{"compound": "LiInSn2", "space_group": "P42/ncm, No. 138", "method": "r2SCAN", "V/N [Å³/atom]": 28.4}
{"compound": "thallium(I) orthovanadate", "space_group": "R3m, No. 160", "system": "non-spin-polarized", "method": "r2SCAN", "V/N [Å³/atom]": 19.5}
{"compound": "La2SeS2", "space_group": "Pnma, No. 62", "method": "r2SCAN", "V/N [Å³/atom]": 26.6}
{"compound": "Cs2PtICl3", "space_group": "Amm2, No. 38", "method": "HSE06", "V/N [Å³/atom]": 41.2}
{"compound": "Cs2NiO3", "space_group": "Cmcm", "method": "r2SCAN", "V/N [Å³/atom]": 21.9}
{"compound": "LiNi2ZnH6", "space_group": "R3, No. 146", "method": "r2SCAN", "V/N [Å³/atom]": 6.9}
{"compound": "Ba2Fe4Cr2O11", "space_group": "R32, No. 155", "method": "r2SCAN+U", "V/N [Å³/atom]": 14.2}
{"compound": "CeNi2Sn2", "space_group": "P4/nmm, No. 129", "lab value": "CeNi2Sn2 (I4/mmm): volume 19.95 Å³/atom (diffraction)", "method": "r2SCAN", "V/N [Å³/atom]": 19.9}